crystal	symmetry	case	functional	result	measured
Ni$_{2}$FeMn	No. 123	-3% biaxial strain parallel to (001)	RPBE	total magnetic moment per atom 0.0 μ_B/atom	-
iron tetraboride	No. 58	at a pressure of 10 GPa	GGA-PBEsol	calculated VBM–CBM gap 0.0 eV	FeB4 (Pnnm) at ambient pressure: band gap 0 eV (a metal, no gap)
calcium hydride chloride	-	two-dimensional (2D) nanosheet	GGA-PBE	electron affinity 2.7 eV	-
HgKBr$_{3}$	No. 167	-	GGA-PBE	D$_{calc}$ 4.678 g/cm³; average nearest-neighbor distance ⟨d$_{NN}$⟩ 2.941 Å; unit-cell parameter a 7.943 Å; lattice parameter c 18.69 Å; average distance from the Hg site to its 6 nearest neighbors 2.851 Å	-